First-principles data

According to DFT (PBEsol), RbYS2 (space group R-3m, No. 166) (+2% biaxial strain in the (11-20) plane) has a calculated energy band gap of 2.12 eV. Measurements on RbYS2 (R-3m) find a band gap of 4.04 eV (doped, band edge in photoluminescence excitation).

At the PET-OMat-S (machine-learned potential) level, CdTiN2 (space group R-3m, No. 166) (+1.6% biaxial strain in the (0001) plane) shows a ΔE vs. the undeformed cell of 7.717 meV per atom and a mean in-plane stress σ∥ (positive = tensile) of 6.487 GPa.

According to DFT-LDA, an isolated sheet of C (+3% biaxial strain in its plane) has a ΔE vs. the undeformed cell of 58.52 meV per atom and an average in-plane stress (tensile positive) of 11.25 N/m.

According to DFT (PBE), GaSb3N4 (space group P-43m, No. 215) has a mass per unit volume of 5.955 g/cm^3, a mean NN distance of 2.137 Å, a lattice constant a of 5.154 Å and an average Sb-site bond length (4 nearest neighbors) of 2.304 Å.

According to DFT (PBE), Cr3Te4 (space group C2/m, No. 12) (spins ferromagnetic) has a density of states N(E) averaged over approximately EF ± 0.4 eV of 0.352 states/eV per atom, a spin polarization P close to the Fermi level of 70.55 % and a largest single-site spin moment (m_max) of 3.853 μB. As measured, Cr3Te4 (monoclinic, C2/m) has an ordered moment of 2.68 μB (single crystal, for Cr, 3 K, field-dependent magnetization M(H)).

At the DFT (PBE) level, HfZrO4 (space group Pmmn, No. 59) (+1.6% uniaxial strain along [001]) shows a maximum distance from Zr to its first-shell neighbors of 2.071 Å and an average lateral strain of -0.147 %.

According to MACE-MPA-0 (machine-learned potential), HfTiO4 (space group Cm, No. 8) (+3% biaxial strain in the (010) plane, other dimensions held) has a ΔE vs. the undeformed cell of 24.15 meV per atom and a mean in-plane stress σ∥ (positive = tensile) of 8.461 GPa.

According to r2SCAN+rVV10, WSeTe (space group P3m1, No. 156) (at 2 GPa) has an atomic volume of 22.3 Å³/atom.